Calculated properties

At the r2SCAN+rVV10 level, orthorhombic La4IrSe3 (space group Cmmm, orthorhombic) shows a ΔHf of -1.88 eV per atom.
At the HSE06 level, orthorhombic Sr3P4 (space group Fdd2, orthorhombic) shows a ΔHf of -1.06 eV per atom.
At the optB86b-vdW level, SrSn3Se4 (space group R-3m) shows a ΔHf of -0.85 eV per atom.
At the r²SCAN level, orthorhombic MnV2O5 (space group Cmcm, orthorhombic) shows a ΔHf of -2.48 eV per atom.
At the vdW-DF3-opt2 level, tetragonal Zn2SiTe4 (space group I-4, tetragonal) shows a ΔHf of -0.23 eV per atom.
At the r²SCAN level, tetragonal AgGe4Te5 (space group I4/mmm, tetragonal) shows a ΔHf of -0.01 eV per atom.
According to PBE0, Ba6HfO8 (space group Fm-3m) has a ΔHf of -2.85 eV per atom.
According to r²SCAN, orthorhombic CuHgSI (space group Pna21, orthorhombic) has a ΔHf of -0.29 eV per atom.
According to r²SCAN, M-type gadolinium tantalate (space group C2/c, monoclinic) has a ΔHf of -3.51 eV per atom.
At the r²SCAN level, orthorhombic RbCuMnS2 (space group Cmme, orthorhombic) shows a ΔHf of -1.04 eV per atom.
According to r²SCAN, monoclinic SrSiN2 (space group P21/c, monoclinic) has a ΔHf of -1.39 eV per atom.
At the r²SCAN level, Sm3GaO6 (space group Cmc21) shows a ΔHf of -3.37 eV per atom.
At the r²SCAN level, tetragonal BaSn2P2 (space group P42mc, tetragonal) shows a ΔHf of -0.55 eV per atom.
According to r2SCAN+rVV10, wurtz-stannite AgCd2GaS4 has a ΔHf of -0.70 eV per atom.
At the r2SCAN+rVV10 level, orthorhombic Ba2Au3Si (space group Imm2, orthorhombic) shows a ΔHf of -0.71 eV per atom.
At the r²SCAN level, cubic LiTl (space group Fd-3m, cubic) shows a ΔHf of -0.19 eV per atom. Experimentally, LiTl (Pm-3m) has a formation enthalpy of -53.55 kJ/mol (293 K, quoted from Kubaschewski).